{"compound": "α-caesium chloride", "system": "under an applied pressure of 6 GPa", "method": "LDA", "static relative permittivity": 6.0, "experiment": "CsCl (Pm-3m) at ambient pressure: static permittivity = 6.968 (300 K)"}
{"compound": "MAX-phase niobium gallium carbide", "method": "r²SCAN", "DOS near EF (about ±0.2 eV) [states/eV per atom]": 0.417}
{"compound": "Zr₃NbN₄", "space_group": "Pm3̄m", "method": "r²SCAN", "cell volume per atom [Å^3/atom]": 11.7}
{"compound": "Cr3Si-type Nb₃Sb", "system": "under an applied pressure of 3 GPa", "method": "PBEsol", "remark": "doubtful", "resistivity ρ at 300 K [micro-ohm cm]": 57.9, "experiment": "Nb3Sb (Pm-3n) at ambient pressure: resistivity = 70 μΩ cm (single crystal, 295 K, spot-welded leads)"}
{"compound": "MgBe₂N₂", "space_group": "P3̄m1", "system": "-1% strain applied along the [0001] axis", "method": "GW (G₀W₀@PBE)", "calculated minimum direct band gap [eV]": 6.925}
{"compound": "Cd4TeS3", "space_group": "Cm", "method": "PET-OMAD-S (machine-learned potential)", "enthalpy of formation [eV per atom]": -0.54}
{"compound": "MoTiC2", "space_group": "P-3m1", "method": "r²SCAN", "ab-plane electron-phonon resistivity at room temperature [micro-ohm cm]": 62.72, "300 K lattice-scattering resistivity along c [micro-ohm cm]": 89.02, "electron-phonon coupling constant λ": 0.913, "average distance an electron travels between collisions at room temperature [nm]": 2.572}
{"compound": "wurtzite zinc telluride", "method": "bond-order (force field)", "cell volume per atom [Å^3/atom]": 27.4, "experiment": "volume = 27.59 Å³/atom (diffraction)"}
{"compound": "ordered In₀.₅Al₀.₅N", "space_group": "R3m", "method": "PBEsol", "elastic-constant Debye temperature TD [K]": 524.3}
{"compound": "ScAlN2", "space_group": "R3m", "system": "+0.8% uniaxial strain along [1-100]", "method": "PBEsol", "B0 [GPa]": 164}
{"compound": "BeZn₂S₃", "space_group": "P3m1", "system": "(101̄0) plane strained biaxially by +1%", "method": "PBEsol", "effective mass of electrons [m0]": 0.21}
{"compound": "InAl₂P₂As", "space_group": "I4̄m2", "method": "PET-OMat-S+D3(BJ) (machine-learned potential)", "cell volume per atom [Å^3/atom]": 22.7}
{"compound": "hcp elemental magnesium", "space_group": "P6₃/mmc", "method": "PBE", "single-crystal elastic constant C13 [GPa]": 20.25, "single-crystal elastic constant C33 [GPa]": 65.86, "single-crystal elastic constant C44 [GPa]": 17.73, "νH": 0.277, "polycrystalline P-wave velocity [km/s]": 5.917, "shear sound speed (polycrystalline) [km/s]": 3.288, "experiment": "C13 = 21.7 GPa (hexagonal, single crystal, 293 K, ultrasonic), C33 = 61.7 GPa (single crystal, 298 K, adiabatic, ultrasonic pulse), C44 = 16.4 GPa (hcp, single crystal, 300 K), Poisson's ratio = 0.29 (polycrystal, 295 K), longitudinal speed of sound = 5770 m/s (mean value), transverse speed of sound = 3050 m/s (298 K, annealed)"}
{"compound": "anatase titanium(IV) oxide", "space_group": "I4₁/amd", "method": "vdW-DF-cx", "cell volume per atom [Å^3/atom]": 11.4, "experiment": "volume = 11.35 Å³/atom (298 K, diffraction)"}
{"compound": "RhRu3", "space_group": "P-6m2", "method": "PBEsol", "ρ [g/cm3]": 12.61, "mean distance to the closest neighbouring atom [Å]": 2.622, "lattice parameter a [Å]": 2.689, "lattice parameter c [Å]": 8.536, "average of the 12 shortest interatomic distances from the Rh site [Å]": 2.682}
{"compound": "ordered HgTe₀.₅Se₀.₅", "space_group": "P4̄m2", "method": "PBE+D3(BJ)", "cell volume per atom [Å^3/atom]": 32.3}
{"compound": "TiPtSi", "space_group": "F-43m", "method": "GW (G₀W₀@PBE)", "calculated band-gap energy [eV]": 1.32}
{"compound": "ordered Ga₀.₂₅Al₀.₇₅N", "space_group": "P4̄m2", "method": "PBE+D3(BJ)", "cell volume per atom [Å^3/atom]": 10.7}
{"compound": "wurtzite InN", "space_group": "P63mc", "system": "+1% uniaxial strain along [0001], other dimensions held", "method": "PBEsol", "mean distance to the closest neighbouring atom [Å]": 2.165, "shortest bond length from In to its first coordination sphere [Å]": 2.165, "longest In–neighbour distance in the first coordination sphere [Å]": 2.176}
{"compound": "D022 titanium trialuminide", "space_group": "I4/mmm", "method": "vdW-DF-C09", "cell volume per atom [Å^3/atom]": 15.8}
{"compound": "Mg₃As₂ (trimagnesium diarsenide)", "space_group": "C2/m", "method": "PET-OMAD-S (machine-learned potential)", "elastic-constant Debye temperature TD [K]": 317.8}
{"compound": "rocksalt magnesium monosulfide", "space_group": "Fm3̄m", "system": "uniaxial ε_[110] = +3%, ε⊥ = 0", "method": "PBEsol", "E_strained − E_unstrained [meV/atom]": 6.801, "tension-positive uniaxial stress [GPa]": 4.125}
{"compound": "hawleyite (cadmium monosulfide)", "system": "+2.4% strain applied along the [111] axis", "method": "PET-OMat-S+D3(BJ) (machine-learned potential)", "E_strained − E_unstrained [meV/atom]": 3.106, "tension-positive uniaxial stress [GPa]": 1.639}
{"compound": "zincblende zinc monosulfide", "system": "under an applied pressure of 3 GPa", "method": "r²SCAN+D3(BJ)", "cell volume per atom [Å^3/atom]": 18.5, "experiment": "ZnS (F-43m) at ambient pressure: volume = 20.51 Å³/atom (diffraction)"}
{"compound": "ZrTa₂C₃", "space_group": "I4/mmm", "method": "PBEsol", "enthalpy of formation [eV per atom]": -0.77}
{"compound": "A15 Ti₃Hg", "method": "PBE", "enthalpy of formation [eV per atom]": -0.11}
{"compound": "thortveitite-type YPS", "method": "PBEsol", "Hill-averaged shear modulus GH [GPa]": 59.50, "VRH Young's modulus [GPa]": 157.0, "νH": 0.319, "polycrystalline P-wave velocity [km/s]": 7.457, "shear sound speed (polycrystalline) [km/s]": 3.842, "experiment": "shear modulus = 65 GPa, Young's modulus = 188 GPa (beta (type C), ceramic, 300 K, nanoindentation), Poisson's ratio = 0.32"}
{"compound": "body-centered cubic molybdenum", "method": "r²SCAN", "cell volume per atom [Å^3/atom]": 15.6, "experiment": "volume = 15.58 Å³/atom (diffraction)"}
{"compound": "TaTi₂B₆", "space_group": "R3̄m", "method": "PBE", "shear sound speed (polycrystalline) [km/s]": 5.866, "elastic-constant Debye temperature TD [K]": 929.6}
{"compound": "CsCl-type TiOs", "method": "AM05", "direction-averaged Drude plasma frequency [eV]": 4.650, "product of resistivity and electron mean free path, averaged over directions [10⁻¹⁶ Ω m²]": 18.19, "νH": 0.276, "polycrystalline P-wave velocity [km/s]": 5.800, "shear sound speed (polycrystalline) [km/s]": 3.228, "elastic-constant Debye temperature TD [K]": 441.1}
{"compound": "MgCdTe2", "space_group": "P-4m2", "method": "PBE+D3", "remark": "doubtful: it includes the strain energy of another functional's geometry", "mixing enthalpy with respect to F4̄3m CdTe and F4̄3m MgTe [meV/atom]": -0.960}
{"compound": "B1 scandium monosulphide", "system": "+2.4% strain applied along the [001] axis", "method": "optB86b-vdW", "(ρλ)_ab [10⁻¹⁶ Ω m²]": 8.363, "ρ0λ along c [10⁻¹⁶ Ω m²]": 8.837}